DFT results

* TiMo₃S₆Se₂, 2D form, under an in-plane biaxial strain of +2%: HSE (remark: doubtful: the step to a band edge, which was taken from another method's bands, may not hold here) ionization potential 6.23 eV
* NbWS2Se2 (P-6m2), +1.5% uniaxial strain along [11-20]: PBE+D3(BJ) c lattice constant 12.37 Å, ρ 7.145 g/cm^3, average nearest-neighbor distance ⟨d_NN⟩ 2.495 Å, minimum distance from Nb to its nearest neighbors 2.562 Å, longest Nb bond length in the first coordination shell 2.572 Å, average lateral strain -0.316 %
* MgNiCl4, sheet: GGA-PBEsol ionization potential 6.72 eV
* stannic sulfide (I4̄2d, no. 122), (100) in-plane biaxial strain of -4.5%, no out-of-plane cell relaxation: PBE+D3+SOC calculated direct band gap 1.614 eV; vs observed: unstrained SnS2 (CdI2 type, P-3m1): smallest direct gap 2.88 eV (single crystal, forbidden direct transitions, optical absorption)
* Sr₄IBr₇ (Cm, no. 8): r²SCAN CBM effective mass 0.36 m₀
* As₄SeS (Pc, no. 7), at a pressure of 3 GPa: rev-vdW-DF2 electronic DOS in a window of about ±0.4 eV centered on the Fermi energy 0.339 states/eV per atom
* Mg₄ZnO₅ (I4/mmm, no. 139): r²SCAN (remark: doubtful: it includes the strain energy of another functional's geometry) E_form -2.74 eV atom⁻¹
* La₂ScAlO₆ (P4/mmm, no. 123), lattice parameters set to La₂LuAlO₆ values: r²SCAN (remark: doubtful) hole effective mass m_h* harmonically averaged over directions 1.061 m₀
* NiCuAl2 (P4/mmm): MACE-MPA-0 (machine-learned potential) (remark: without LO-TO splitting) top zone-centre optical mode 328 1/cm
* ScGaO₃ (Cm, no. 8), lattice parameters set to InGaO₃ values: GLLB-SC calculated E_gap 5.04 eV
* Ca₃Ag₃AsP₂ (P6̄2c, no. 190): GGA-PBEsol v_t (polycrystal) 2.886 km s⁻¹, θ_D^el 353.7 K
* nickel monosilicide (P6₃/mmc, no. 194), initialized in the NiAs-type phase: r²SCAN (remark: doubtful: it includes the strain energy of another functional's geometry) E_form -0.37 eV atom⁻¹; vs observed: NiSi (Pnma): formation enthalpy -89.6 kJ/mol (298 K)
* W3MoO12 (Amm2), +2.4% uniaxial strain along [010], other dimensions held: PBE0@PBE calculated direct band gap 2.574 eV
* Mo₂SeTe₃ (P3m1, no. 156), -0.5% (0001) biaxial strain: GW (G0W0@PBE) calculated direct band gap 1.149 eV
* SnSiO₄ (P2₁, no. 4): MACE-MPA-0 (machine-learned potential) E_form -2.23 eV atom⁻¹
* CaB6 (Pm-3m): r²SCAN bulk modulus 154 GPa; vs observed: bulk modulus 170 GPa (powder, synchrotron XRD in a diamond anvil cell at room temperature)
* tetragonal lead(II) titanate (P4mm, no. 99), [110] axis strained uniaxially by +0.75%: GGA-PBE lattice constant a 3.857 Å, c lattice constant 4.721 Å, ρ 7.166 g/cm^3, average nearest-neighbor distance ⟨d_NN⟩ 1.995 Å, minimum distance from Ti to its nearest neighbors 1.746 Å, longest Ti bond length in the first coordination shell 1.746 Å; vs observed: unstrained PbTiO3 (P4mm): density 7.9 g/cm³ (single crystal); unstrained PbTiO3 (tetragonal perovskite type, P4mm): a = 3.896, c = 4.136 Å
* WNb₃Si₄ (Pm, no. 6): GGA-PBE ρ 7.807 g/cm^3, average nearest-neighbor distance ⟨d_NN⟩ 2.539 Å, lattice constant a 4.929 Å, cell parameter along the b axis 3.983 Å, c lattice constant 6.229 Å, conventional unit-cell parameter β 90.82 °
* SbNiS₃ (C2/m, no. 12): rVV10 θ_D^el 212.9 K
* wurtzite copper monoiodide, uniaxial [0001] strain of +1.6%, laterally clamped: MACE-MPA-0+D3(BJ) (machine-learned potential) strain-induced change in total energy 1.539 meV per atom, uniaxial stress σ (positive in tension) 1.141 GPa
* SrAuAs (P63/mmc), -3% biaxial strain in the (10-10) plane: vdW-DF-C09 minimum optical phonon frequency ω_min at the Γ point (imaginary modes negative) 29.97 1/cm
* β-lithium aluminide, -0.75% (001) biaxial strain: SevenNet-l3i5 (machine-learned potential) minimum optical phonon frequency ω_min at the Γ point (imaginary modes negative) 229.2 1/cm
* h-boron nitride, at a pressure of 2 GPa: GFN1-xTB (tight binding) (remark: without LO-TO splitting) top zone-centre optical mode 1265 1/cm; vs observed: BN (hexagonal, AA' stacking, P63/mmc) at ambient pressure: highest zone-centre phonon 1367 cm⁻¹ (infrared spectroscopy)
* SnSi₃O₈ (R3m, no. 160): vdW-DF-C09 hole effective mass m_h* harmonically averaged over directions 2.029 m₀